compound & symmetry & system & functional & remark & result & expt. \\
\hline
ZrSiC2 & P3m1 & neutral Zr vacancy (site 2 of 3), 36-atom cell, from the pure elements & MACE-MPA-0 (machine-learned potential) & - & ΔE$_{f}$ 5.4 eV & - \\
BiNbTe4 & Imma & (110) surface, 5.7 Å film & HSE06 & - & electron affinity (EA) 4.5 eV & - \\
MgCdTe$_{2}$ & P3m1 & (11$\bar{2}$0) face, 9.1 Å film & GLLB-SC & - & calculated smallest valence-to-conduction band gap at the same k-point 3.574 eV & - \\
aluminium antimonide & - & - & LDA & - & V/N 28 Å^3/atom & volume = 28.86 Å³/atom (diffraction) \\
scandium sesquioxide & P$\bar{3}$m1 & (0001) face, 11.1 Å film & r²SCAN & - & E$_{surf}$ 0.6 J/m^2 & - \\
manganese(II) pyrovanadate & C2/m & - & LDA & - & V/N 12 Å^3/atom & volume = 12.85 Å³/atom (diffraction) \\
TeSe & P4/mmm & - & PET-OMat-S (machine-learned potential) & - & formation energy 0.1 eV per atom & - \\
Ba2SnTiO6 & P4/mmm & - & PBEsol & - & formation energy -2.8 eV per atom & - \\
In$_{3}$GaSe$_{4}$ & P3m1 & In$_{\mathrm{Ga}}^{0}$ center (site 2 of 2), 48-atom cell & HSE06@PBE & - & calculated widest DOS gap near the Fermi level E$_{F}$ 0.933 eV; calculated occupied-unoccupied gap 0.933 eV & - \\
TiSn3S4Te3Se & Cm & - & r²SCAN & - & average DOS within approximately ±0.4 eV of the Fermi level 0.284 states/eV per atom & - \\
Si$_{2}$CGe & P3m1 & P$_{\mathrm{Ge}}$ center, 1 in 9 & r²SCAN & - & average DOS within approximately ±0.4 eV of the Fermi level 0.176 states/eV per atom & - \\
monoclinic InSe & C2/m & - & PBE+D3(BJ) & - & formation energy -0.5 eV per atom & InSe (phase not stated): formation enthalpy = -28 kcal/mol, or -0.607 eV/atom (298 K) \\
MgHf$_{2}$O$_{5}$ & Cmcm & - & r²SCAN & - & calculated band gap 5.4 eV & - \\
Ba3SrPb4 & Cm & - & PBE & - & formation energy -0.6 eV per atom & - \\
CdHgZnTe$_{3}$ & Imm2 & (010) face, 6.9 Å film & MACE-MPA-0 (machine-learned potential) & - & E$_{surf}$ 0.2 J/m^2 & - \\
graphite (C) & P63/mmc & - & rev-vdW-DF2 & - & V/N 9 Å^3/atom & volume = 8.82 Å³/atom (diffraction) \\
WSeTe & P$\bar{6}$m2 & Sb$_{\mathrm{Se}}$ center, 1 in 8 & rev-vdW-DF2 & - & cell parameter a 3.440 Å; lattice constant c 13.46 Å; mean dopant–neighbour distance over the 3 closest atoms 2.746 Å; change in average atomic volume 0.357 % & - \\
silver(I) perrhenate scheelite & - & (001) face, 5.8 Å film & r²SCAN & - & E$_{surf}$ 0.3 J/m^2 & - \\
barium dihydride & Pnma & La$_{\mathrm{Ba}}$ center, 1 in 8 & r²SCAN & - & cell parameter a 6.673 Å; length of lattice vector b 4.093 Å; lattice constant c 7.773 Å; mean dopant–neighbour distance over the 9 closest atoms 2.520 Å; change in average atomic volume -4.000 % & - \\
Na2CoFeF6 & C2/m & - & PBE & - & closest atom–atom distance 2.000 Å & - \\
hafnium(IV) sulfide & C2/m & - & GW (G₀W₀@PBE) & - & calculated band gap 1.6 eV & HfS2 (P-3m1): band gap = 1.96 eV (n-type) \\
CsTlPb$_{2}$F$_{6}$ & R3 & V$_{\mathrm{Pb}}^{0}$ center (site 2 of 2), 30-atom cell, from the pure elements & AM05 & - & ΔE$_{f}$ 3.8 eV & - \\
Zr3Si5C8 & P-4 & P substituting for Si (site 4 of 4), 1 in 10 & LDA & - & cell parameter a 4.616 Å; lattice constant c 8.994 Å; mean dopant–neighbour distance over the 4 closest atoms 1.854 Å; change in average atomic volume -0.708 % & - \\
Hf$_{2}$ZrC$_{2}$N & P2/m & - & r²SCAN & doubtful: it includes the strain energy of another functional's geometry & mixing energy relative to Hf$_{2}$ZrN$_{3}$ and Hf$_{2}$ZrC$_{3}$ in the P2/m structure -68.99 meV/atom & - \\